Simulation summary

## tetramanganese nitride (Mn4N) (Pm-3m, No. 221), +3% biaxial strain parallel to (110), zero out-of-plane strain
DFT (PBEsol) results
remark: doubtful: the run may have ended in a false, metastable or unconverged electronic or spin state
net moment: 0.24 μB/atom
experiment: unstrained Mn4N (Pm-3m): saturation moment per atom = 0.2 μB (0 K)

## MgZnS2 (P-4m2), +0.75% biaxial strain in the (001) plane
SCAN results
energy relative to the unstrained cell: 0.602 meV/atom
mean in-plane stress, positive in tension: 0.666 GPa

## SiC2N4 (Pn-3m)
HSE06+BSE results
binding energy of the lowest direct exciton: 2.045 eV
energy of the lowest bright exciton: 4.236 eV
refractive index at 589 nm with excitons: 1.736

## Ni3Ag5 (Cmmm, No. 65), ↑↓↑↓ spin stacking of (100) planes
DFT (PBEsol) results
computed band gap: 0.00 eV

## Zn5HgTe6 (P1, No. 1)
PET-OMAD-S (machine-learned potential) results
shear modulus (Hill average): 22.55 GPa
Young's modulus (Hill average): 59.00 GPa
Poisson's ratio (Hill average): 0.308
longitudinal speed of sound in a polycrystal: 3.442 km/s
transverse speed of sound in a polycrystal: 1.812 km/s
elastic Debye temperature: 203.5 K

## Rb2Si2Se5 (C2/c, No. 15), -3.6% biaxial strain parallel to (001), zero out-of-plane strain
r2SCAN meta-GGA results
energy relative to the unstrained cell: 8.056 meV/atom
mean in-plane stress, positive in tension: -1.248 GPa

## ordered Cd0.25Hg0.75S0.75Te0.25 (R3m, No. 160)
r2SCAN meta-GGA results
energy of formation: -0.35 eV/atom

## RuRh2In3 (I4/mmm, No. 139), +2.25% biaxial strain parallel to (001), zero out-of-plane strain
r2SCAN meta-GGA results
density of states within about 0.4 eV of the Fermi level: 0.336 states/eV per atom
energy relative to the unstrained cell: 18.60 meV/atom
mean in-plane stress, positive in tension: 7.881 GPa

## Os2Sb2TeS (P-1), -1.2% uniaxial strain along [010]
r2SCAN meta-GGA results
lattice constant a: 6.401 Å
lattice constant b: 6.399 Å
lattice constant c: 6.513 Å
density: 10.56 g/cm³
mean distance to the nearest neighbour: 2.508 Å
shortest distance from Os to its first shell of neighbours: 2.370 Å

## CdSrSc4O8 (P-31m, No. 162)
DFT (PBEsol) results
volume: 16.1 Å³/atom

## ordered ZrTaSi0.25Ge0.75 (Pm, No. 6), in the Zr4Mo4SiGe3 lattice
HISS results
density of states within about 0.4 eV of the Fermi level: 0.373 states/eV per atom

## InAl3NAs3 (Pmm2)
DFT (PBEsol) results
energy of formation: -0.37 eV/atom

## beta-diniobium carbide, -1% axial strain in the [11-20] direction
PET-OMAD-S (machine-learned potential) results
energy relative to the unstrained cell: 1.020 meV/atom
uniaxial stress, positive in tension: -2.344 GPa

## CaGa2Se2Te2 (Cccm)
DFT (PBEsol) results
mean electron mass: 0.31 m_e

## HfTa3SiC2 (Cmcm, No. 63)
MACE-MPA-0 (machine-learned potential) results
remark: without LO-TO splitting
top optical phonon: 683 cm-1

## DyPtSb (I-4m2, No. 119)
MGGAC results
density of states within about 0.4 eV of the Fermi level: 1.134 states/eV per atom
largest spin moment on one atom: 4.648 μB

## HfSn3SSe7 (P3m1, No. 156)
r2SCAN+D3(BJ) results
hole mass (harmonic mean over directions): 0.310 m_e

## Zr2InC MAX phase
r2SCAN meta-GGA results
density of states within about 0.2 eV of the Fermi level: 0.264 states/eV per atom
shear modulus (Hill average): 90.28 GPa
Young's modulus (Hill average): 218.7 GPa
elastic constant C11: 265.8 GPa
elastic constant C12: 64.34 GPa
elastic constant C13: 61.36 GPa

## MoPt7 (I4/mmm, No. 139)
OFR2 results
remark: doubtful: it includes the strain energy of another functional's geometry
energy of formation: -0.15 eV/atom

## C4O2Se4 (P21/c), at 3 GPa
DFT-LDA results
computed band gap: 1.98 eV

## Lu3ScGe4 (Cm), -1% biaxial strain in the (010) plane
r2SCAN meta-GGA results
volume: 20.2 Å³/atom

## C6H6O4 (P2_1, No. 4), at 1 GPa
r2SCAN+D3(BJ) results
lattice constant a: 5.412 Å
lattice constant b: 6.981 Å
lattice constant c: 7.306 Å
density: 1.719 g/cm³
mean distance to the nearest neighbour: 1.162 Å
shortest distance from H to its first shell of neighbours: 1.076 Å
experiment: C6H6O4 (P21): a = 5.753, b = 7.029, c = 7.815 Å (single crystal, 173 K, single-crystal X-ray diffraction, on the paper's own axes)

## CrPb4S2Te3 (I4mm, No. 107)
HSE06 hybrid DFT results
largest spin moment on one atom: 3.799 μB

## YHfCoGe2 (I-4m2, No. 119)
MGGAC results
density of states within about 0.2 eV of the Fermi level: 0.607 states/eV per atom
spin polarisation near the Fermi level: -17.10 %
largest spin moment on one atom: 1.720 μB